Simulation summary

LiZn$_2$InTe$_4$ in I-42m, no. 121, at a pressure of 0.5 GPa | PBE | volume 31.1 Å³/atom
SrMgSe$_2$ in R-3m, no. 166, (0001) plane strained biaxially by -1.5% | PBEsol | lattice constant a 4.063 Å | lattice constant c 20.39 Å | density 4.611 g/cm³ | mean distance to the nearest neighbour 2.837 Å | shortest distance from Mg to its first shell of neighbours 2.771 Å | longest distance from Mg to its first shell of neighbours 2.771 Å
ordered Zn$_2$Sn$_{0.5}$Si$_{0.5}$O$_4$ in C2/m, no. 12 | HSE06@PBE | computed band gap 3.24 eV
ordered Ba$_{1.5}$Sr$_{0.5}$ZrO$_4$ in Amm2, no. 38, +1.5% axial strain in the [001] direction | SevenNet-l3i5 (machine-learned potential) | energy relative to the unstrained cell 1.814 meV/atom | uniaxial stress, positive in tension 2.216 GPa
ordered Mg$_{0.125}$Hg$_{0.375}$Zn$_{0.5}$S in Pm, no. 6 | SevenNet-0 (machine-learned potential) | bulk modulus 56 GPa
GeBi$_2$Te$_4$ in R-3m, no. 166 | B3LYP | computed smallest direct gap 1.347 eV [experiment: band gap = 0.2 eV]
ordered In$_{0.5}$Ga$_{0.25}$Al$_{0.25}$N in P3m1, no. 156 | PBE | elastic constant C33 294.8 GPa | elastic constant C44 58.32 GPa
CdHgS2 in Pmn21, on the lattice of CdHgSe2 | PBE | bulk modulus 25 GPa